Computed values

crystal	symmetry	case	method	remark	result	observed
cubic Ca2PbZrO6	Fm-3m	fixed Sr2PbZrO6 cell	GGA-PBEsol	-	mean nearest-neighbour distance 2.241 Å; mean bond length between the Ca site and its 12 nearest neighbours 2.953 Å	-
orthorhombic ordered Sn0.25Si0.75O2	Cmmm	-1% isotropic strain within the (001) plane	PET-OMat-S (machine-learned potential)	-	cell volume per atom 9.0 A^3/atom	-
monoclinic Ta5CrC6	C2/m	-	optB88-vdW	-	average DOS within approximately ±0.4 eV of the Fermi level 0.393 states/eV per atom; electron spin polarization in an energy window around EF 16.51 %; maximum local spin moment 2.123 μB	-
tetragonal TaRu	-	uniaxial strain ∥ [100]: +3.6%	GGA-PBEsol	-	cell volume per atom 15.6 A^3/atom	unstrained TaRu (P4/mmm): volume = 15.96 Å³/atom (diffraction)
Al5P3As2	I-4m2	-	PET-OMAD-S+D3(BJ) (machine-learned potential)	-	G_VRH 39.02 GPa; E_Hill 100.8 GPa; c11 142.2 GPa; c12 37.16 GPa; c13 63.94 GPa; c33 114.2 GPa	-
KSr2AsBr2	P-6m2	-	SCAN	-	calculated min. direct gap 0.907 eV	-
cubic perovskite lead metagermanate	-	+2% strain along [001], no Poisson relaxation	GGA-PBEsol	-	mean nearest-neighbour distance 2.087 Å; d_min(Ge–first shell) 1.920 Å; distance from Ge to its farthest first-shell neighbor 1.959 Å	-
trigonal K2Sb2HfS6	P-3	-	MACE-MPA-0 (machine-learned potential)	-	heat of formation -0.96 eV per atom	-
TaSnS3Te	P3m1	-	r²SCAN	-	average DOS within approximately ±0.2 eV of the Fermi level 0.457 states/eV per atom	-
monoclinic CuGaSiO4	Cc	-1% isotropic strain within the (001) plane	r2SCAN+D4	-	elastic strain energy 1.365 meV/atom; mean in-plane stress σ∥ (positive = tensile) -2.018 GPa	-
tetragonal Ta4BC	P4/mcc	-	MS2	doubtful: it includes the strain energy of another functional's geometry	energy relative to the I422 ordering -11.74 meV/atom	-
monoclinic ordered Ta0.5Nb0.5PO5	Pm	-	PET-OMAD-S (machine-learned potential)	-	cell volume per atom 12.7 A^3/atom	-
La5Fe6Co13	R-3m	-	GGA-PBE	-	heat of formation -0.01 eV per atom	-
trigonal HfSnS2Se2	P3m1	at 4 GPa	PBE+D3(BJ)	-	calculated bandgap 0.38 eV	-
cubic HfTa3C4	Pm-3m	-	revPBE	-	average DOS within approximately ±0.2 eV of the Fermi level 0.286 states/eV per atom	-
tetragonal PtFe3	P4/mmm	fixed MnFe3 cell	r²SCAN	-	average DOS within approximately ±0.2 eV of the Fermi level 0.555 states/eV per atom; average band velocity magnitude at EF 3.882 10⁵ m/s; electron spin polarization in an energy window around EF -58.46 %; maximum local spin moment 2.878 μB	unstrained PtFe3 (ordered fcc, Pm-3m): ordered moment = 2.7 μB (for Fe)
tetragonal In2AlSb3	I-4m2	-	PET-OMat-S (machine-learned potential)	-	cell volume per atom 34.3 A^3/atom	-
rock-salt SrS	Fm-3m	-	GGA-PBE	without LO-TO splitting	maximum zone-center phonon frequency (no LO-TO splitting) 173 cm⁻¹	zone-centre TO phonon = 194 cm⁻¹ (NaCl type)
SiGe5N8	R-3m	-	SevenNet-l3i5 (machine-learned potential)	-	minimum optical phonon frequency ω_min at the Γ point (imaginary modes negative) 126.8 cm⁻¹	-
SiSn	P-6m2	-	GGA-PBE	-	c44 27.69 GPa	-
rhombohedral Ti2CN	R-3m	at 7.5 GPa	r2SCAN+rVV10	-	average DOS within approximately ±0.2 eV of the Fermi level 0.308 states/eV per atom; average band velocity magnitude at EF 6.434 10⁵ m/s	-
cubic CuAl	Pm-3m	-	MACE-MPA-0 (machine-learned potential)	-	cell volume per atom 13.2 A^3/atom	CuAl (C2/m): volume = 14.03 Å³/atom (diffraction)
tetragonal Pb2HfNbO6	P4/mmm	-	GGA-PBE	-	cell volume per atom 14.1 A^3/atom	-
rhombohedral AlH3 (aluminium hydride)	R-3c	at 3 GPa	PET-MAD-S 1.6+D3(BJ) (machine-learned potential)	-	minimum optical phonon frequency ω_min at the Γ point (imaginary modes negative) 296.6 cm⁻¹	-